{"formula": "SnSi7C8", "sg": "P3m1", "case": "+6.75% shear strain between [11-20] and [0001]", "xc": "PBE", "theoretical band gap [eV]": 0.54}
{"formula": "Ga₂Al₅As₇", "sg": "C2, no. 5", "xc": "PBE0@PBE", "theoretical band gap [eV]": 2.71}
{"formula": "Bi2Te3", "sg": "R-3m", "case": "-1.5% biaxial strain in the (0001) plane", "xc": "PBE+D3(BJ)", "theoretical band gap [eV]": 0.32, "measured": "unstrained Bi2Te3 (tellurobismuthite, R-3m): band gap = 0.15 eV"}
{"formula": "ordered Na₀.₅Li₀.₅TaO₃", "sg": "Amm2, no. 38", "xc": "PBE0@PBE", "theoretical band gap [eV]": 5.03}
{"formula": "ordered NaTa₀.₅Nb₀.₅O₃", "sg": "P4/mmm, no. 123", "xc": "PBE", "theoretical band gap [eV]": 1.76}
{"formula": "ordered W₀.₅Mo₀.₅PCl", "sg": "P6̄m2, no. 187", "case": "pressurized to 3 GPa", "xc": "PBE", "theoretical band gap [eV]": 0.00}
{"formula": "GeSnO4", "sg": "P321", "xc": "LAK", "theoretical band gap [eV]": 2.96}
{"formula": "HfSn₃O₈", "sg": "P4̄m2, no. 115", "case": "keeping the HfZr₃O₈ lattice", "xc": "PBEsol", "theoretical band gap [eV]": 1.20}
{"formula": "ordered Hf₀.₂₅Ti₀.₇₅O₂", "sg": "C2/m, no. 12", "case": "+2.4% equibiaxial strain in (001)", "xc": "PBEsol", "theoretical band gap [eV]": 1.81}
{"formula": "ordered In₀.₅Sc₀.₅N", "sg": "P3m1, no. 156", "case": "+1% strain applied along the [11̄00] axis", "xc": "GW (G0W0@LDA)", "theoretical band gap [eV]": 2.25}
{"formula": "SnSe₂", "case": "2D sheet, keeping the SnS₂ lattice", "xc": "PBEsol", "theoretical band gap [eV]": 0.52}
{"formula": "Al4B4N4As3P", "sg": "P-6m2", "case": "+4.5% biaxial strain in the (0001) plane", "xc": "PBEsol+D3", "theoretical band gap [eV]": 0.00}
{"formula": "ordered ZnS₀.₅Se₀.₅", "sg": "P4̄m2, no. 115", "case": "+2.25% equibiaxial strain in (001), other strain components zero", "xc": "HSE06@PBE", "theoretical band gap [eV]": 2.50}
{"formula": "HfSi₃C₂Ge₂", "sg": "P3m1, no. 156", "xc": "WC", "theoretical band gap [eV]": 0.00}
{"formula": "Ni4GeS8", "sg": "F-43m", "xc": "PW91", "theoretical band gap [eV]": 0.00}
{"formula": "1T-HfSe2", "sg": "P-3m1", "xc": "GW (G0W0@PBE)", "theoretical band gap [eV]": 1.01, "measured": "band gap = 1.13 eV (1T octahedral layered)"}